First-principles data

PBE predicts that α-quartz GeO$_2$ has a lattice constant a of 5.089 Å, a lattice constant c of 5.766 Å, a density ρ of 4.031 g cm⁻³, a mean nearest-neighbor separation of 1.766 Å, a shortest Ge nearest-neighbour distance of 1.766 Å and a largest Ge–ligand distance in the first coordination shell of 1.771 Å. In the lab, GeO2 (P3221) shows a = 4.987, c = 5.652 Å (alpha-quartz type, 300 K, diffraction) and a density of 4.228 g/cm³ (α-quartz type, 298 K).
PBEsol predicts that CdMnTe$_2$ [Cm, monoclinic] (+1.5% (001) biaxial strain, out-of-plane dimension fixed) has a net spin moment of 0.00 μ_B/atom.
PBEsol gives NaNiO$_2$ [P2$_1$/c, monoclinic] a highest spin magnetic moment among all atomic sites of 0.705 μ_B. When NaNiO2 (monoclinic Jahn-Teller distorted layered structure, C2/m) is measured, the ordered moment is 1 μB (powder, for Ni, neutron diffraction).
PBE gives Rh$_2$Sn [Pnma, orthorhombic] (+2% uniaxial deformation along [010]) a density of states within about 0.4 eV of the Fermi energy of 0.800 states/eV per atom, a strain energy E$_s$ of 1.952 meV atom⁻¹ and a σ$_{uniaxial}$ (tensile > 0) of 2.260 GPa.
PBE+D2 predicts that MnCoOS [Cm, monoclinic] (+2% strain along [010], no Poisson relaxation) has a net spin moment of 0.00 μ_B/atom.
r2SCAN+rVV10 gives ReSTe [P$\bar{6}$m2, hexagonal] (at 4 gigapascals) a density of states within about 0.2 eV of the Fermi energy of 0.585 states/eV per atom, a DOS spin polarization near E$_F$ of 25.66 % and a highest spin magnetic moment among all atomic sites of 0.756 μ_B.
PET-OMAD-S (machine-learned potential) predicts that ordered Si$_{0.1}$Ge$_{0.9}$ [Cm, monoclinic] has an elastic Debye temperature θ$_D$ of 333.3 K.
PET-MAD-S 1.6 (machine-learned potential) predicts that GaBP2 [P-4m2] (-1% biaxial strain in the (001) plane) has a mean atomic volume of 15.4 Å3/atom.
PET-OMat-S (machine-learned potential) gives ZrSiC$_2$ [P3m1, trigonal] (P3m1-type order, 38% pairs of dissimilar atoms) a formation energy from the elements of -0.02 eV per atom.
rev-vdW-DF2 predicts that SnPb$_2$CGe$_2$ [P3m1, trigonal] (remark: doubtful: it includes the strain energy of another functional's geometry) has a formation energy from the elements of 0.66 eV per atom.
PBE predicts that FeB [I4$_1$/amd, tetragonal] (fixed MoB cell) has a density of states within about 0.2 eV of the Fermi energy of 0.608 states/eV per atom, a DOS spin polarization near E$_F$ of -39.67 % and a highest spin magnetic moment among all atomic sites of 2.338 μ_B. Experiment gives unstrained FeB (Pnma) an ordered moment of 1.1 μB (for Fe, 4 K, magnetisation).
PBEsol gives K$_4$AlTaCl$_{12}$ [R$\bar{3}$m, rhombohedral] (ε$_{biax}$ = +1.6% in the (10$\bar{1}$0) plane) a lattice constant a of 6.887 Å, a lattice constant c of 35.09 Å, a density ρ of 2.696 g cm⁻³, a mean nearest-neighbor separation of 2.510 Å, a shortest K nearest-neighbour distance of 3.052 Å and a largest K–ligand distance in the first coordination shell of 3.532 Å.
PET-OMat-S (machine-learned potential) gives Li$_6$CTe [P$\bar{6}$m2, hexagonal] a formation energy from the elements of -0.13 eV per atom.
PBEsol predicts that CuAu-ordered In$_{0.5}$Ga$_{0.5}$P [P$\bar{4}$m2, tetragonal] has a harmonic mean of the directional hole effective masses of 0.160 mₑ.
LDA predicts that K$_2$SiF$_6$ [Fm$\bar{3}$m, cubic] (+1% (111) biaxial strain, out-of-plane dimension fixed) has a strain energy E$_s$ of -0.058 meV atom⁻¹ and an average in-plane stress (σ$_{xx}$ + σ$_{yy}$)/2 (tensile > 0) of 0.708 GPa.
SevenNet-l3i5 (machine-learned potential) predicts that Pd$_3$Rh [Pm$\bar{3}$m, cubic] has a formation energy from the elements of 0.08 eV per atom.
PET-OMat-S (machine-learned potential) predicts that ordered Si$_{2.25}$Ge$_{0.75}$N$_4$ [P1, triclinic] has a wavenumber of the lowest-lying optical phonon at the Brillouin zone centre (negative if imaginary) of 148.0 cm⁻¹.
HSEsol gives Sr$_2$CaO$_3$ [P$\bar{3}$m1, trigonal] (ε$_{biax}$ = +2.4% in the (0001) plane) a calculated E$_{gap}$ of 4.72 eV.
rVV10 predicts that MoSn4S10 [P-3m1] (at 2 GPa) has a mean atomic volume of 21.5 Å3/atom.
PET-OMat-S (machine-learned potential) gives RuTi [Pm$\bar{3}$m, cubic] (fixed RuAl cell) a longitudinal sound velocity v$_l$ (polycrystalline) of 7.130 km s⁻¹, a S-wave velocity of the polycrystalline material of 3.844 km s⁻¹ and an elastic Debye temperature θ$_D$ of 535.6 K.
PBEsol predicts that CsCl-type NiMn has a mean atomic volume of 11.9 Å3/atom. Measurements on NiMn (Pm-3m) find a volume of 13.23 Å³/atom (diffraction).
PBEsol gives galena (PbS) [Fm$\bar{3}$m, cubic] (-0.75% uniaxial deformation along [001]) a mean atomic volume of 25.6 Å3/atom. Measurements on unstrained PbS (Fm-3m) find a volume of 25.98 Å³/atom (200 K, diffraction).
r2SCAN predicts that LiFeSb [P4/nmm, tetragonal] has a mean atomic volume of 17.8 Å3/atom.
revTPSS gives a nanosheet of Re$_3$Te$_2$Se$_2$Br (+0.5% in-plane biaxial strain) a calculated minimum vertical band gap of 1.073 eV.